With r²SCAN, we obtain for orthorhombic CeNi in Cmcm (+1% uniaxial strain along [010]) a maximum distance from Ce to its first-shell neighbors of 3.150 Å.
Calculations on rhombohedral CaCl6Sn in R-3 (on the lattice of CaTiCl6) with HSE06 yield a calculated bandgap energy of 4.33 eV.
Calculations on hexagonal AgAuCs2Se2 in P-6m2 with r²SCAN (remark: without LO-TO splitting) yield a maximum zone-center phonon frequency (no LO-TO splitting) of 148 cm^-1.
With PBE, we obtain for tetragonal B2Co5LiTb2 in P4/mbm an atomic volume of 12.7 Å^3/atom.
Calculations on Ga2TeSe2 in P1 with PBEsol yield a hole conductivity effective mass (directional harmonic mean) of 0.265 m0.
Calculations on orthorhombic BaCuS3Sc in Cmcm with PET-MAD-S 1.6 (machine-learned potential) yield an atomic volume of 21.4 Å^3/atom.
With LDA, we obtain for hexagonal AsC2CdHf4 in P-6m2 a ΔHf of -0.83 eV per atom.
Calculations on trigonal MoSe4Te2W2 in P3m1 (+1.5% biaxial strain in the (0001) plane) with HSE06+D3 yield an out-of-plane strain ε⊥ for the (0001) orientation of -0.527 %.
With PBEsol, we obtain for trigonal Ba3HfMn2O9 in P-3m1 a calculated bandgap energy of 1.41 eV.
Calculations on triclinic Br2PdS6 in P-1 with LDA yield an electron effective mass m* of 1.03 m0.
With r²SCAN, we obtain for tetragonal As2La2O2TiZn in P-4m2 an atomic volume of 19.3 Å^3/atom.
Calculations on orthorhombic CuY in Cmcm with AM05 (remark: doubtful: it includes the strain energy of another functional's geometry) yield a ΔHf of -0.20 eV per atom. As measured, CuY (Pm-3m) has a formation enthalpy of -39 kJ/mol.